Calculated properties

| crystal | space group | system | theory | result | experiment |
|---|---|---|---|---|---|
| CS2 | Cmce | (001) plane strained biaxially by -2.4% | HSE06+D3 | computed min. direct gap 4.298 eV; 50th-percentile optical transition energy 5.290 eV | - |
| CrB-type YSi | Cmcm | - | DFT (r2SCAN) | length of lattice vector a 4.286 Å; b-axis lattice constant 10.56 Å; c-axis lattice parameter 3.837 Å; mass density 4.475 g/cc; average nearest-neighbour interatomic distance 2.727 Å; smallest first-neighbour distance of yttrium 2.957 Å | a = 4.26, b = 10.53, c = 3.83 Å (orthorhombic Cmcm, 300 K, powder XRD, on the paper's own axes), density = 4.53 g/cm³ (X-ray) |
| CrB-type ScSi | - | (100) plane strained biaxially by +3% | vdW-DF3-opt1 | electronic density of states near the Fermi level (within about 0.2 eV) 0.612 states/eV per atom; average electron speed at the Fermi level 3.802 10⁵ m/s | - |
| TaNiPd | Pmmn | - | PET-OMat-S (machine-learned potential) | shear modulus (VRH average) 57.48 GPa; Young's modulus E in the Hill approximation 157.4 GPa; Poisson's ratio (Hill) 0.369; longitudinal sound velocity vl (polycrystalline) 4.604 km s⁻¹; polycrystalline shear wave velocity 2.100 km s⁻¹; Debye temperature from elastic constants 287.7 K | - |
| Sc3Ti3FeBiSb | P-62m | - | DFT (r2SCAN) | formation energy -0.49 eV/atom | - |
| TiGe | Cmmm | - | DFT (r2SCAN) | formation energy -0.49 eV/atom | - |
| La2Rh2SiGeN2 | Imma | at a pressure of 2.5 GPa | DFT (r2SCAN) | volume per atom 16.6 Å³ per atom | - |
| Ir2NiCuAl2 | P4mm | uniaxial strain ε = -3.6% along [110] | DFT (LDA) | electronic density of states near the Fermi level (within about 0.4 eV) 0.558 states/eV per atom | - |